## Zr6Cr3Ir2Pd (space group Cmmm)
r2SCAN+rVV10 results
atomic volume: 17.5 Å³/atom

## tetragonal PdAuIn2 (space group P4/mmm), at 5 GPa
vdW-DF3-opt2 results
atomic volume: 18.0 Å³/atom

## MgZn3O4 (space group P-43m), at 6 GPa
rigid-ion Morse (force field) results
atomic volume: 11.3 Å³/atom

## Cu2ZnI4 (space group I-42m), +2% uniaxial strain along [100]
r2SCAN+D3(BJ)-ATM results
atomic volume: 30.7 Å³/atom

## tetragonal Zr2Cu3 (space group P4/nmm)
MACE-MPA-0 (machine-learned potential) results
atomic volume: 16.4 Å³/atom

## cubic TiRuTe (space group F-43m)
PET-OMat-S+D3(BJ) (machine-learned potential) results
atomic volume: 18.5 Å³/atom

## Ca3La2 (space group R-3m), at 8 GPa
r²SCAN results
atomic volume: 31.3 Å³/atom

## orthorhombic La2Ag3AuSi4 (space group C222)
HSE06 results
atomic volume: 19.6 Å³/atom

## rhombohedral In3GaP2Sb2 (space group R3m), +2.4% biaxial strain in the (0001) plane
SG4 results
atomic volume: 29.1 Å³/atom

## tetragonal Zr3Pt4P4 (space group I-42m)
r²SCAN results
atomic volume: 19.4 Å³/atom

## monoclinic Cd2Si2PSb3 (space group C2)
HISS+SOC results
atomic volume: 27.3 Å³/atom

## alpha-WB (space group I41/amd)
MACE-MPA-0 (machine-learned potential) results
atomic volume: 10.5 Å³/atom
experiment: volume = 10.27 Å³/atom (diffraction)

## hexagonal Zr2S (space group P63/mmc)
PET-OMAD-S (machine-learned potential) results
atomic volume: 19.7 Å³/atom

## MoSi2-type Au2Al, -0.8% uniaxial strain along [110]
PBEsol results
atomic volume: 16.1 Å³/atom

## cubic Au7Ge (space group Fm-3m)
HSE06 results
atomic volume: 17.7 Å³/atom

## Ga3AlAs3Bi (space group R3m)
LDA results
atomic volume: 24.2 Å³/atom

## RbCsMgBrCl3 (space group I4mm), +1% biaxial strain in the (001) plane
PET-OMAD-S (machine-learned potential) results
atomic volume: 30.9 Å³/atom

## cubic TiFeTe (space group F-43m)
N12 results
atomic volume: 16.0 Å³/atom

## wurtzite ZnSe (space group P63mc)
r²SCAN results
atomic volume: 22.7 Å³/atom
experiment: volume = 22.39 Å³/atom (diffraction)

## tetragonal silicon disulfide (space group I-42d)
GAM results
atomic volume: 22.9 Å³/atom
experiment: volume = 21.34 Å³/atom (diffraction)

## tetragonal LiBeSb (space group P4/nmm)
PET-MAD-S 1.6 (machine-learned potential) results
atomic volume: 16.8 Å³/atom
experiment: LiBeSb (P63mc): volume = 16.78 Å³/atom (diffraction)

## trigonal Zn6SeTe5 (space group P3m1)
HSE06 results
atomic volume: 28.0 Å³/atom

## triclinic PbClI (space group P-1)
rVV10 results
remark: doubtful: it relaxed to a cell whose proportions differ from the given one's by over 8%
atomic volume: 35.9 Å³/atom

## Zr3Cu4Ge2 (space group P-62m)
HSE06 results
atomic volume: 16.0 Å³/atom

## hexagonal TaCoGe (space group P63mc)
HSE12s+SOC results
atomic volume: 14.1 Å³/atom

## cubic cadmium selenide (space group F-43m), +1.2% biaxial strain in the (110) plane
Stillinger-Weber (force field) results
atomic volume: 28.1 Å³/atom
experiment: unstrained CdSe (P63mc): volume = 28.05 Å³/atom (diffraction)

## tetragonal Pd2AuAl (space group P4/mmm)
PET-OMat-S (machine-learned potential) results
atomic volume: 15.5 Å³/atom

## tetragonal FrAgCuPo2 (space group I-4m2)
r2SCAN+D3(BJ)-ATM+SOC results
atomic volume: 33.1 Å³/atom

## orthorhombic In4NSb2As (space group Pmm2)
PBEsol results
atomic volume: 27.2 Å³/atom

## RbK2NaBr4 (space group P2/m)
PBEsol results
atomic volume: 34.3 Å³/atom

## tetragonal Mg2AgInSe4 (space group I-42m), +1.5% biaxial strain in the (100) plane
r²SCAN results
atomic volume: 27.4 Å³/atom

## rhombohedral BeZnSeTe (space group R3m), +4.5% uniaxial strain along [1-100]
PBEsol results
atomic volume: 22.7 Å³/atom